First-principles data

formula; symmetry; case; method; remark; result; measured
titanium molybdenum sulfide TiMoS₄; #187; -; GFN1-xTB (tight binding); doubtful: it relaxed to a cell whose proportions differ from the given one's by over 8%; "Hill-averaged shear modulus G_H 18.68 GPa; modulus of elasticity (Hill average) 50.26 GPa; C11 139.0 GPa; C12 49.67 GPa; C13 15.08 GPa"; -
hcp Y; -; -; PET-OMAD-S (machine-learned potential); without LO-TO splitting; highest Γ-point phonon frequency 122 1/cm; -
tiemannite (HgSe); -; -; PET-MAD-S 1.6 (machine-learned potential); without LO-TO splitting; highest Γ-point phonon frequency 111 1/cm; highest zone-centre phonon 132 cm⁻¹ (far-infrared reflectivity)
hafnium niobium nitride Hf₃Nb₂N₅; #166; -; PET-OMat-S (machine-learned potential); without LO-TO splitting; highest Γ-point phonon frequency 530 1/cm; -
Ge4SSe3; Pm; -2.4% biaxial strain in the (001) plane; rev-vdW-DF2; doubtful: the gap is so narrow that the bands may be inverted; directionally averaged hole effective mass (harmonic mean) 0.289 m_e; -
HfSSe; #164; at a pressure of 8 GPa; r2SCAN+rVV10; without LO-TO splitting; highest Γ-point phonon frequency 354 1/cm; -
KO3Br; R3m; +4.5% shear strain between [0001] and [11-20]; rVV10; -; average electron effective mass 0.72 m_e; -
ordered In₀.₅Al₀.₅N; #160; -; WC; -; formation energy from the elements -0.77 eV per atom; -
intermetallic Nb₂MoRu₉; #123; -; PBE; -; formation energy from the elements -0.10 eV per atom; -
yttrium indium oxide YInO₃; #155; -; PBEsol; -; "Hill-averaged shear modulus G_H 59.53 GPa; modulus of elasticity (Hill average) 158.5 GPa; C11 261.1 GPa; C12 137.6 GPa; C13 110.6 GPa"; -
Pd; #225; -; r2SCAN+SOC; -; atomic volume 15.0 Å³/atom; volume 14.71 Å³/atom (diffraction)
PbGePAs; R3m; -; rev-vdW-DF2; doubtful: the gap is so narrow that the bands may be inverted; directionally averaged hole effective mass (harmonic mean) 0.394 m_e; -
tungsten nitride WN₂; #194; +2.4% strain applied along the [0001] axis; PBE; -; "energy difference ΔE with respect to the unstrained lattice 14.33 meV atom⁻¹; σ (uniaxial, tension positive) 19.92 GPa"; -
ordered In₀.₅Ga₀.₅AlO₃; #164; -; LDA; -; average electron effective mass 0.30 m_e; -
Ti2Cd; I4/mmm; on the lattice of Hf2Cd; PBE; without LO-TO splitting; highest Γ-point phonon frequency 225 1/cm; -
intermetallic CoPd₃Cu₂Sn₆; #164; -3% strain applied along the [0001] axis; PBEsol; doubtful: the average over energy may be far from the value at the Fermi level itself, and can even change the other way; D(E) averaged from about 0.4 eV below to about 0.4 eV above E_F 0.496 states/eV per atom; -
tin lead silicide SnPbSi₁₄; #111; -; GFN1-xTB (tight binding); -; "Hill-averaged shear modulus G_H 36.56 GPa; modulus of elasticity (Hill average) 94.86 GPa; C11 114.2 GPa; C12 59.89 GPa; C13 59.86 GPa; C33 114.8 GPa"; -
Tl2Te5; I4/m; -; PBE; doubtful; ν_H 0.253; -
zirconium niobium silicide ZrNbSi₂; #71; -; PBEsol; without LO-TO splitting; highest Γ-point phonon frequency 369 1/cm; -
molybdenum zirconium silicide Mo₂ZrSi₂; #139; -; SevenNet-l3i5 (machine-learned potential); -; formation energy from the elements -0.56 eV per atom; -
Al₅N₄As; #82; -; PET-MAD-S 1.6+D3(BJ) (machine-learned potential); -; lowest Γ-point phonon frequency excluding acoustic modes (imaginary reported as negative) 211.7 1/cm; -
ScIn3N4; Cm; +2.4% biaxial strain in the (001) plane, other dimensions held; PBE; doubtful; directionally averaged hole effective mass (harmonic mean) 0.325 m_e; -
MoSSe; P-6m2; -; PBE+D3(BJ); -; formation energy from the elements -0.83 eV per atom; -
MgTiO3; C2/m; -; PBEsol; doubtful; average electron effective mass 1.57 m_e; -